Simulation summary

MGGAC predicts that Pt$_{2}$HfSSe$_{5}$ (P3m1) has a theoretical smallest direct gap of 1.288 eV. HISS predicts that ε-FeSi (P213) has a theoretical smallest direct gap of 2.004 eV. In the lab, FeSi (P213) shows a smallest direct gap of 0.07 eV (cubic FeSi (B20), single crystal, 7 K, spectroscopic ellipsometry). HSE06 gives Lu$_{4}$Te$_{3}$S$_{4}$ (C2/m) a theoretical smallest direct gap of 2.090 eV. HSE06@PBE predicts that LiBGeO$_{4}$ (I$\bar{4}$) (+0.5% biaxial strain parallel to (110)) has a theoretical smallest direct gap of 6.909 eV. r2SCAN gives Mo$_{2}$InCsO$_{8}$ (P$\bar{3}$m1) a theoretical smallest direct gap of 4.628 eV. optB88-vdW predicts that IrKSe$_{2}$ (R$\bar{3}$m) has a theoretical smallest direct gap of 1.057 eV. HSE06 predicts that open-framework Si (Si24) (Cmcm) (-0.8% uniaxial strain parallel to [001]) has a theoretical smallest direct gap of 1.111 eV, a hole mass (harmonic mean over directions) of 0.294 m_e, an energy relative to the unstrained cell of 0.622 meV/atom and a uniaxial stress, positive in tension of -1.129 GPa. In experiments on unstrained Si (Cmcm), the smallest direct gap is 1.51 eV (single crystal, optical absorption). In experiments on unstrained Si (diamond, Fd-3m), the hole mass is 0.5 m_e (298 K). HSE06 gives Mg3Hg5S8 (R3m) (at 2 GPa) a theoretical smallest direct gap of 1.355 eV. TPSSh gives double perovskite Sr2AlTaO6 (Fm-3m) (+2% uniaxial strain along [110], other dimensions held) a theoretical smallest direct gap of 4.494 eV and a median energy of the optical transitions of 10.19 eV. sX-LDA gives SnCa$_{2}$O$_{4}$ (Pbam) (+3% biaxial strain parallel to (100)) a theoretical smallest direct gap of 4.008 eV. Experimentally, unstrained SnCa2O4 (Pbam) has a band gap of 5.05 eV. HSE06+D3 predicts that C$_{6}$H$_{4}$BrNO (P2$_{1}$/c) (pressure: 4 GPa) has a theoretical smallest direct gap of 3.892 eV and a hole mass (harmonic mean over directions) of 2.837 m_e. r2SCAN+D3(BJ) gives TiSn$_{4}$S$_{4}$Se$_{6}$ (P3m1) a theoretical smallest direct gap of 0.626 eV.